{"formula": "Mg5RhAg", "sg": "P4/mmm, no. 123", "xc": "LDA", "cell volume per atom [A^3/atom]": 18.6}
{"formula": "In4NP2As", "sg": "P3m1, no. 156", "xc": "GFN1-xTB (tight binding)", "cell volume per atom [A^3/atom]": 24.5}
{"formula": "CoPt5Zn4", "sg": "P4/mmm, no. 123", "case": "+0.5% equibiaxial strain in (001)", "xc": "SevenNet-0 (machine-learned potential)", "cell volume per atom [A^3/atom]": 14.6}
{"formula": "InB3N4", "sg": "R3m, no. 160", "xc": "GGA-PBEsol", "cell volume per atom [A^3/atom]": 7.9}
{"formula": "Ir5Au", "sg": "P4/mmm, no. 123", "xc": "optPBE-vdW", "cell volume per atom [A^3/atom]": 15.3}
{"formula": "Ni2AuAl", "sg": "F-43m", "xc": "LDA", "cell volume per atom [A^3/atom]": 12.5}
{"formula": "ZrRhGa", "sg": "P-62m, no. 189", "xc": "HISS", "cell volume per atom [A^3/atom]": 16.5}
{"formula": "ordered Hf0.75Zr0.25Sb0.5As0.5", "sg": "P-3m1, no. 164", "case": "-1.5% equibiaxial strain in (10-10)", "xc": "PET-OMAD-S (machine-learned potential)", "cell volume per atom [A^3/atom]": 21.0}
{"formula": "delafossite copper scandium oxide", "sg": "R-3m, no. 166", "xc": "GGA-PBEsol", "cell volume per atom [A^3/atom]": 12.6, "experiment": "volume = 12.75 Å³/atom (diffraction)"}
{"formula": "bismuth disulfide (BiS2)", "sg": "C2/m, no. 12", "case": "pressure: 1 GPa", "xc": "PET-OMat-S (machine-learned potential)", "cell volume per atom [A^3/atom]": 24.2}
{"formula": "Na2InBiI6", "sg": "R3", "case": "+0.5% biaxial strain in the (0001) plane", "xc": "r²SCAN", "cell volume per atom [A^3/atom]": 42.1}
{"formula": "Li4FeP2", "sg": "Immm, no. 71", "xc": "LDA", "cell volume per atom [A^3/atom]": 19.2}
{"formula": "VCu3", "sg": "Pm-3m", "xc": "GGA-PBEsol", "cell volume per atom [A^3/atom]": 12.4}
{"formula": "In4B3P6Sb", "sg": "R3m, no. 160", "xc": "r2SCAN+rVV10", "cell volume per atom [A^3/atom]": 20.3}
{"formula": "Ta2P3", "sg": "C2/m, no. 12", "xc": "r²SCAN", "cell volume per atom [A^3/atom]": 17.6}
{"formula": "germanium disulfide (GeS2)", "sg": "Pa-3, no. 205", "xc": "r2SCAN+D3(BJ)", "cell volume per atom [A^3/atom]": 17.5, "experiment": "GeS2 (I-42d): volume = 22.88 Å³/atom (diffraction)"}
{"formula": "LaCdGa", "sg": "P6_3/mmc, no. 194", "xc": "HSE", "cell volume per atom [A^3/atom]": 25.8}
{"formula": "Sn3Zn2SeTe4", "sg": "R3m, no. 160", "xc": "PET-OMat-S (machine-learned potential)", "cell volume per atom [A^3/atom]": 30.1}
{"formula": "ordered Cs0.25Rb0.25K0.5CaBi", "sg": "I4mm, no. 107", "xc": "r²SCAN", "cell volume per atom [A^3/atom]": 42.8}
{"formula": "LaYCo2CSi2", "sg": "Cm, no. 8", "xc": "HSE", "cell volume per atom [A^3/atom]": 16.1}
{"formula": "Ba3TiAl2O9", "sg": "P-3m1, no. 164", "xc": "r²SCAN", "cell volume per atom [A^3/atom]": 12.3}
{"formula": "SbNiF6", "sg": "R-3, no. 148", "case": "pressure: 3 GPa", "xc": "SevenNet-l3i5 (machine-learned potential)", "cell volume per atom [A^3/atom]": 13.0}
{"formula": "hexagonal-diamond Ge", "sg": "P63/mmc", "case": "+3% biaxial strain in the (11-20) plane", "xc": "GFN1-xTB (tight binding)", "cell volume per atom [A^3/atom]": 25.4, "experiment": "unstrained Ge (Fd-3m): volume = 22.63 Å³/atom (diffraction)"}
{"formula": "face-centered cubic silver", "case": "-1.5% equibiaxial strain in (111)", "xc": "SCC-DFTB (tight binding)", "cell volume per atom [A^3/atom]": 19.0, "experiment": "unstrained Ag (Fm-3m): volume = 17.05 Å³/atom (293 K, diffraction)"}
{"formula": "B4NP2As", "sg": "Pm, no. 6", "xc": "GFN1-xTB (tight binding)", "cell volume per atom [A^3/atom]": 10.7}
{"formula": "Au6CuAl2", "sg": "C2/m, no. 12", "case": "+3.6% equibiaxial strain in (001)", "xc": "GGA-PBEsol", "cell volume per atom [A^3/atom]": 16.4}
{"formula": "Ti2CoPt2Si4", "sg": "P-3m1", "xc": "GGA-PBEsol", "cell volume per atom [A^3/atom]": 15.4}
{"formula": "Au2CdGeS3Se", "sg": "Cm", "xc": "HSE", "cell volume per atom [A^3/atom]": 24.2}
{"formula": "Mg2Sc6O", "sg": "Fm-3m, no. 225", "xc": "r2SCAN+D3(BJ)-ATM", "cell volume per atom [A^3/atom]": 20.6}
{"formula": "PbMgS2", "sg": "I-42d, no. 122", "xc": "PET-MAD-S 1.6 (machine-learned potential)", "cell volume per atom [A^3/atom]": 28.2}
{"formula": "Co2Cu5Ni5", "sg": "C2/m, no. 12", "xc": "EAM (force field)", "cell volume per atom [A^3/atom]": 11.3}
{"formula": "ScCuV2O7", "sg": "C2, no. 5", "xc": "r²SCAN", "cell volume per atom [A^3/atom]": 12.7}